| Crystal | Space group | Case | Theory | Remark | Result | lab value |
|---|---|---|---|---|---|---|
| Co2FeAl | Fm-3m | Ti substituting for Al, 1 in 8 | DFT-LDA | doubtful | spin polarization near the Fermi level -38.06 % | - |
| SnZrBr6 | C2/m | Sb substituting for Sn, 1 in 4 | r2SCAN+D3(BJ) | - | cell length a 7.049 Å; b 11.52 Å; length of lattice vector c 6.961 Å; mean dopant–neighbour distance over the 6 closest atoms 2.988 Å; ΔV/V (per-atom volumes) 1.329 % | - |
| D019 WIr3 | P63/mmc | (0001) surface, 6.6 Å film | r2SCAN meta-GGA | - | near-Fermi-level density of states (DOS, window half-width ≈ 0.2 eV) 0.608 states/eV per atom | - |
| AgGa2Se4 | I-4 | Zn substituting for Ga (site 2 of 2), 1 in 10 | HSE06 hybrid DFT | doubtful: it relaxed to a cell whose proportions differ from the given one's by over 8% | substitution energy E_sub 1.2 eV | - |
| Cu1 Pd6 Pt1 | No. 123 | Zn_Cu defect, substitution level 1/4 | DFT (PBEsol) | - | substitution energy E_sub -1.2 eV | - |
| Ir3 Mo2 Rh3 | No. 187 | - | rMS-RPBEl | - | near-Fermi-level density of states (DOS, window half-width ≈ 0.4 eV) 0.710 states/eV per atom | - |
| Y2PdSe | R-3m | - | r2SCAN meta-GGA | - | average volume per atom 24 A^3/atom | - |
| Al2 Ni1 Sr1 | No. 166 | Ga_Al defect, substitution level 1/16 | BEEF-vdW | doubtful: it includes the strain energy of another functional's geometry | substitution energy E_sub -0.1 eV | - |
| Hf1 S4 Ti1 | - | nanosheet | HSE06 hybrid DFT | - | ionization potential (IP) 6.7 eV | - |
| FeNi3 | Fmmm | - | DFT (PBEsol) | - | theoretical band-gap energy 0.0 eV | - |
| Au1 Ir1 Sn4(101) surface | No. 123 | 15.0 Å slab | r2SCAN meta-GGA | - | mean nearest-neighbour distance 2.756 Å; distance between the top and bottom atomic planes of the slab 13.30 Å; shortest nearest-neighbor distance 2.637 Å | - |
| Mo1 Si1 Zr1 | No. 62 | W_Mo defect, 12.5% W doping | vdW-DF | - | near-Fermi-level density of states (DOS, window half-width ≈ 0.4 eV) 0.473 states/eV per atom | - |
| Hf1 Rh1 Ru1 Zr1(110) surface | No. 216 | 9.1 Å slab | HISS+SOC | - | theoretical band-gap energy 0.0 eV | - |
| OsO2Cl2 | I4/mmm | sheet, 2 layers | r2SCAN+D3(BJ) | doubtful | near-Fermi-level density of states (DOS, window half-width ≈ 0.2 eV) 0.584 states/eV per atom; spin polarization near the Fermi level -44.81 %; maximum spin magnetic moment on a single atom 0.424 Bohr magnetons | - |
| Co1 Ir1 Mn6 | No. 187 | neutral V_Mn defect (site 2 of 2), 24-atom cell, μi = μi(pure element) | DFT (PBEsol) | - | ΔEf 2.9 eV | - |
| Al1 Co2 Mo1(110) surface | No. 123 | 9.5 Å slab | DFT (PBEsol) | - | work function Φ 4.7 eV | - |
| Cl5 Fr2 O1 Ta1(100) surface | No. 107 | 10.6 Å slab | SOGGA | - | theoretical band-gap energy 2.6 eV | - |
| Hf3 Ru4 Ta1 | No. 123 | neutral V_Ru defect (14-fold site), 32-atom cell, μi = μi(pure element) | r2SCAN+SOC | doubtful: it includes the strain energy of another functional's geometry | ΔEf 2.0 eV | - |
| Cr1 Mo2 N1 Pt1 | No. 123 | neutral Mo_Pt defect, 30-atom supercell | r2SCAN meta-GGA | doubtful | average outward relaxation of the first-neighbor shell around the defect -0.050 Å; largest displacement magnitude among host-lattice atoms 0.148 Å | - |
| Y4PdCu2Zn | - | (11-20) film, about 7 Å thick ({110} on the underlying cubic axes) | MS-PBEl | - | near-Fermi-level density of states (DOS, window half-width ≈ 0.2 eV) 0.848 states/eV per atom | - |
| Ta3 W5 | No. 229 | neutral N_i defect, 32-atom supercell | r2SCAN+SOC | - | near-Fermi-level density of states (DOS, window half-width ≈ 0.4 eV) 0.428 states/eV per atom | - |
| TiOsRuSi | F-43m | - | r2SCAN meta-GGA | - | mass density 11.36 g/cm^3; mean nearest-neighbour distance 2.593 Å; average nearest-neighbor distance around Ru (CN = 8) 2.593 Å; average nearest-neighbor distance around Os (CN = 8) 2.593 Å | - |
| InGa7As8 | Pm | neutral In-on-Ga antisite (site 2 of 7), 32-atom cell, from the pure elements | DFT-LDA | doubtful: it includes the strain energy of another functional's geometry | ΔEf 0.2 eV | - |
| Ag2 Al1 Cu9 Ni3 | No. 8 | - | PET-OMat-S (machine-learned potential) | - | bulk modulus B 139 GPa | - |
| Ca1 P2 Pd2 Sr1 | No. 25 | - | r2SCAN meta-GGA | - | Debye temperature from elastic wave velocities 310.9 K | - |
| Cu1 Ga3 Pt2 | No. 167 | neutral V_Pt defect, 24-atom cell, μi = μi(pure element) | DFT (PBEsol) | - | ΔEf 2.3 eV | - |
| Cu2 Mg1 Mn1 S4 | No. 121 | - | r2SCAN meta-GGA | - | enthalpy of formation -0.8 eV per atom | - |
| SrO | P63/mmc | (10-11) surface, 14.9 Å film | N12-SX | - | E_vac − E_CBM 2.0 eV | SrO (Fm-3m): electron affinity = 1 eV |
| Ga2 Ge2 La1(11-20) surface | No. 164 | 8.8 Å slab | BEEF-vdW | - | work function Φ 3.9 eV | - |
| Ba4 Ge1 Zn3 | No. 25 | - | r2SCAN+D3(BJ) | - | near-Fermi-level density of states (DOS, window half-width ≈ 0.4 eV) 0.849 states/eV per atom | - |
| rhombohedral Bi2Se3 | R-3m | - | evGW0@r2SCAN | - | theoretical max. energy gap near EF 0.597 eV; theoretical energy gap between occupied and unoccupied states 0.597 eV | band gap = 0.3 eV (quintuple-layer structure, ARPES) |
| Au1 Mg4 P4 Pd9 | No. 65 | intermediate pair configuration | r2SCAN meta-GGA | - | near-Fermi-level density of states (DOS, window half-width ≈ 0.4 eV) 0.229 states/eV per atom | - |